Calculated properties

Zr2CN (space group R-3m), (10-10) surface, 5.6 Å film / DFT (r2SCAN) / electron work function: 3.8 eV
(1 0 0) orthorhombic tungsten phosphide surface, 11.5 Å thick film / PBE+rVV10L / calculated VBM–CBM gap: 0.0 eV; vs measured: bulk WP (Pnma): band gap = 0 eV (a metal, no gap)
Sn$_2$GeSe$_6$ (space group C2/m) / PBE+D3(BJ) / average layer-to-layer distance: 6.010 angstrom
ordered AlAs$_{0.25}$Sb$_{0.75}$ (space group R3m) / SCAN / reciprocal of the direction-averaged inverse hole effective mass: 0.204 m_0
ordered In$_{0.25}$Ga$_{0.75}$N (space group P6$_3$mc), neutral point defect $\mathrm{N_{i}}$, 48-atom host supercell / DFT (r2SCAN) / maximum displacement of a host atom from its unrelaxed position: 0.750 angstrom
(1 0 0) monoclinic aluminum niobate surface, 5.8 Å thick film / DFT (r2SCAN) / ionization potential: 7.9 eV
(1 0 0) ThCr2Si2-type YIr$_2$Si$_2$ surface, 8.0 Å thick film / DFT (r2SCAN) / surface formation energy: 2.3 J/m2
LiBaB$_3$S$_6$ (space group Cc) / DFT (PBE) / cell volume per atom: 23 A^3/atom; vs measured: volume = 22.00 Å³/atom (diffraction)
(11$\bar{2}$0) zinc tin nitride surface (space group R3m), 6.8 Å thick film / DFT (PBE) / surface formation energy: 1.1 J/m2
PtCu3 (space group C2/m), (010) surface, 6.8 Å film / r2SCAN+rVV10 / calculated VBM–CBM gap: 0.0 eV; vs measured: bulk PtCu3 (disordered fcc (A1), Fm-3m): band gap = 0 eV (metallic, no gap)
V$_4$GeS$_8$ (space group I$\bar{4}$m2), neutral point defect $\mathrm{v_{S}}$ (4-fold site), 26-atom supercell, referenced to the pure elements / DFT (PBE) / E$_f$: 1.6 eV
w-aluminum nitride / DFT (PBEsol) / E$_f$: -1.5 eV atom⁻¹; vs measured: formation enthalpy = -318.4 kJ/mol (wurtzite, 300 K)